Computed values

| crystal | space group | system | theory | remark | result | measured |
|---|---|---|---|---|---|---|
| TiSn4Se10 | No. 164 | neutral H_{i} defect, simulation box of 45 atoms | HSE06+D3(BJ) | - | theoretical widest gap near the Fermi level 0.597 eV; theoretical gap between filled and empty levels 0.000 eV | - |
| MgCdZn4O6 | No. 143 | - | TM | - | theoretical widest gap near the Fermi level 0.821 eV; theoretical gap between filled and empty levels 0.821 eV | - |
| Sc4In3N7 | No. 146 | Lu_{Sc} defect (site 1 of 2), 25% Lu doping | rSCAN | - | theoretical widest gap near the Fermi level 2.209 eV; theoretical gap between filled and empty levels 2.209 eV | - |
| Pb2SnSe3 | P2/m | - | HISS+SOC | - | theoretical widest gap near the Fermi level 0.237 eV; theoretical gap between filled and empty levels 0.237 eV | Pb2SnSe3 (alloy, Fm-3m): band gap 0.1 eV (film, doped, 2 K, infrared Landau-level magneto-spectroscopy) |
| Ga2Se3 | C2/m | Ge substituting for Ga (4-fold site), 1 in 12 | r2SCAN+D3(BJ) | doubtful: a missing or small moment may come from starting with too little spin, or none | theoretical widest gap near the Fermi level 0.893 eV; theoretical gap between filled and empty levels 0.000 eV | undoped Ga2Se3 (Cc): band gap 2.28 eV (optical absorption edge) |
| CaGe2O5 | Pbam | Cu substituting for Ge (5-fold site), 1 in 8 | DFT-r2SCAN | doubtful | theoretical widest gap near the Fermi level 1.765 eV | - |
| MgCdO2 | Pmmn | neutral O vacancy (next to 4 Cd and 2 Mg), 32-atom cell | GW (G₀W₀@r2SCAN) | - | theoretical widest gap near the Fermi level 2.607 eV; theoretical gap between filled and empty levels 2.607 eV | - |
| Rh2S3 | Pbcn | O substituting for S (site 1 of 2), 1 in 24 | DFT-r2SCAN | - | theoretical widest gap near the Fermi level 0.355 eV; theoretical gap between filled and empty levels 0.355 eV | undoped Rh2S3 (orthorhombic, Pbcn): band gap 0.8 eV (thermal gap) |